Crystal  Symmetry  System  Functional  Remark  Result  observed
Y5Ga2Sn intermetallic  No. 69  V(Sn)⁰, supercell size: 32 atoms, reference: pure elements  PBEsol  doubtful: it relaxed to a cell whose proportions differ from the given one's by over 8%  defect formation enthalpy ΔH_f 3.86 eV  -
Ti3Ru2 intermetallic  No. 123  (101) face, 9.0-Å-thick slab  HSEsol  -  density of states N(E) averaged over approximately E_F ± 0.2 eV 0.409 states/eV per atom  -
Mg2VBr6 (magnesium vanadium bromide)  No. 12  -  rev-vdW-DF2  -  heat of formation -1.53 eV atom⁻¹  -
MgCuP (magnesium copper phosphide)  No. 129  (001) face, 6.1-Å-thick slab  PBEsol  -  IP 3.06 eV  -
Pd6AlIn intermetallic  No. 225  -  optB86b-vdW  -  heat of formation -0.50 eV atom⁻¹  -
Mg6Pt5Au intermetallic  No. 10  Sn(Mg) (next to 2 Au, 4 Mg and 6 Pt), substituted fraction x = 1/12  SOGGA11  -  density of states N(E) averaged over approximately E_F ± 0.4 eV 0.273 states/eV per atom  -
SrPtAl2 intermetallic  No. 166  (11-20) face, 6.5-Å-thick slab  HSE06  doubtful  density of states N(E) averaged over approximately E_F ± 0.2 eV 0.638 states/eV per atom  -
MnP-type palladium monogermanide  No. 62  -  PBEsol  -  density of states N(E) averaged over approximately E_F ± 0.4 eV 0.279 states/eV per atom  -
tetragonal barium molybdate(VI)  -  Sr(Ba), 25% Sr doping  HSE06  -  cell parameter a 5.577 Å; c-axis lattice parameter 12.62 Å; average nearest-neighbor distance at the 8-coordinate dopant site 2.694 Å; ΔV/V (per-atom volumes) -3.037 %  -
Cu2SiSeTe2  Cmc21  (110) surface, 12.1 Å film  WC  -  IP 4.79 eV  -
CaOF  No. 12  -  r2SCAN+D3(BJ)  -  theoretical widest DOS gap near the Fermi level E_F 4.267 eV; theoretical HOMO-LUMO gap 4.267 eV  -
La2Rh3Ge (lanthanum rhodium germanide)  No. 194  V(Ge)⁰, calculated in a cell of 36 atoms  r2SCAN  -  density of states N(E) averaged over approximately E_F ± 0.4 eV 0.599 states/eV per atom  -
Y2PtSi3 (yttrium platinum silicide)  No. 191  Ge(Si), substituted fraction x = 1/12  HISS+SOC  -  density of states N(E) averaged over approximately E_F ± 0.4 eV 0.247 states/eV per atom  -
chalcopyrite zinc germanium diarsenide  No. 122  Pb(Ge), substituted fraction x = 1/10  LDA  doubtful: it includes the strain energy of another functional's geometry  substitutional energy 0.69 eV  -
In3AlAs2Sb2  P3m1  Te substituting for Sb (site 2 of 2), 1 in 8  LDA  doubtful: it includes the strain energy of another functional's geometry  substitutional energy 0.02 eV  -
LaPdGa2Si (lanthanum palladium gallium silicide)  No. 44  (100) face, 8.4-Å-thick slab  HSE06  doubtful: it includes the strain energy of another functional's geometry  surface energy γ 1.22 J m⁻²  -
Ti2Rh5Si  Pbam  neutral Ti vacancy, 32-atom cell  r2SCAN  -  mean outward relaxation of the nearest neighbours around the defect -0.022 Å; maximum host-atom displacement Δr_max 0.121 Å  -
Ba2LaRuO6 (barium lanthanum ruthenium oxide)  No. 148  -  HLE16  not the ground state  largest on-site spin moment 2.167 Bohr magnetons  Ba2LaRuO6 (P-1): ordered moment 1.96 μB (powder, for Ru, neutron diffraction)
Al6Sb5As  No. 189  -  HSE06  doubtful: it includes the strain energy of another functional's geometry  mixing enthalpy with respect to P63/mmc AlAs and P63/mmc AlSb 10.39 meV atom⁻¹  -
TeSe2  C2  sheet, 1 layer  HSE06+D3  -  electron effective mass m* 0.43 m₀  -
manganese aluminum (MnAl)  No. 221  Mg(Mn), substituted fraction x = 1/16  r2SCAN  -  cell parameter a 3.043 Å; average nearest-neighbor distance at the 8-coordinate dopant site 2.722 Å; ΔV/V (per-atom volumes) 1.213 %  -
MnGaSn intermetallic  No. 139  (001) face, 6.1-Å-thick slab  PBEsol  -  magnetization M 0.99 μB/atom  -
La6In2CO  Fm-3m  -  HSE12  -  density of states N(E) averaged over approximately E_F ± 0.4 eV 0.362 states/eV per atom  -
Rh4As4Te3Se  No. 146  -  AM05  doubtful: it includes the strain energy of another functional's geometry  mixing enthalpy with respect to P213 RhAsTe and P213 RhAsSe 18.65 meV atom⁻¹  -
H6AsNO4  No. 122  Si(As), substituted fraction x = 1/4  PBEsol  doubtful: the cell's symmetry or starting geometry may have kept it from a lower structure  substitutional energy -2.25 eV  -
RbGeO6I(11-20) surface  No. 149  7.6-Å-thick slab  LDA  -  E_vac − E_CBM 5.20 eV  -
LaPt2Ge (lanthanum platinum germanide)  No. 62  (110) face, 7.7-Å-thick slab  vdW-DF3-opt2  doubtful: it includes the strain energy of another functional's geometry  surface energy γ 1.24 J m⁻²  -
Sr3Mn2O7 (strontium manganese oxide)  No. 139  V(Sr)⁰ (9-fold site), supercell size: 48 atoms, reference: pure elements  r2SCAN  not the ground state  defect formation enthalpy ΔH_f 8.80 eV  -
Ni3Cu intermetallic  No. 166  (11-20) face, 4.9-Å-thick slab  HSE06  doubtful  electron work function 4.16 eV  -
SrPdNiZn intermetallic  No. 160  -  PBEsol  -  volume 20.2 A^3/atom  -
U2SiGeO8  No. 82  -  PBEsol+SOC  doubtful: the moment doesn't fit the electron count, so bands are partly filled on this k-mesh  largest on-site spin moment 1.633 Bohr magnetons; largest orbital moment magnitude on any atom 2.282 Bohr magnetons  -
TlGaO2 (thallium gallium oxide)  No. 46  -  PBEsol  -  transverse sound velocity v_t of the polycrystalline aggregate 1.743 km s⁻¹; Debye temperature (elastic) 233.9 K  -